Simulation summary

* magnesium zinc selenide MgZn2Se3 (Cm): DFT (PBEsol) average volume per atom 24 Å³/atom
* YAsTe (P4/nmm): DFT (r2SCAN) average volume per atom 25 Å³/atom
* kesterite Ag2ZnSiS4, +1.6% uniaxial deformation along [110]: hybrid DFT (HSE06) average volume per atom 21 Å³/atom
* Mg-Hf-Zr-In compound Mg6Hf2ZrIn3 (C2/m), at 8 gigapascals: r²SCAN+rVV10 average volume per atom 19 Å³/atom
* Zn-Ni-In compound ZnNi2In (P4/mmm): SevenNet-0 (machine-learned potential) average volume per atom 14 Å³/atom
* zinc-blende cadmium sulfide (F-43m), +2% uniaxial deformation along [001]: r²SCAN+D3(BJ) average volume per atom 25 Å³/atom; vs experiment: unstrained CdS (F-43m): volume 24.81 Å³/atom (diffraction)
* Cd2Zn2Se3Te (R3m): DFT (r2SCAN) average volume per atom 27 Å³/atom
* magnesium zinc sulfide MgZn3S4 (P-43m), (001)-plane biaxial strain: -4.5%: PET-MAD-S 1.6 (machine-learned potential) average volume per atom 20 Å³/atom